Simulation summary

According to PET-OMAD-S (machine-learned potential), In4AlBP6 [P3m1] has a lowest optical phonon frequency at Γ (imaginary shown as negative) of 35.69 cm-1.
According to PBE, Fe2PtPd [P4/mmm] (-2% biaxial strain in the (100) plane) has a density of electronic states g(E) within roughly 0.2 eV on either side of the Fermi level of 0.613 states/eV per atom, an average band velocity magnitude at EF of 4.244 10⁵ m/s, a spin polarization P close to the Fermi level of -49.36 %, a highest spin magnetic moment among all atomic sites of 2.894 μB, a strain energy Es of 8.478 meV/atom and an avg. in-plane stress (+ = tension) of -5.232 GPa.
At the PBEsol level, Cd2OSe [R-3m] shows a mean atomic volume of 17.4 Å³ per atom.
At the optB88-vdW level, HgSe [P3_221] shows a mean atomic volume of 26.3 Å³ per atom. Measurements on HgSe (F-43m) find a volume of 28.07 Å³/atom (diffraction).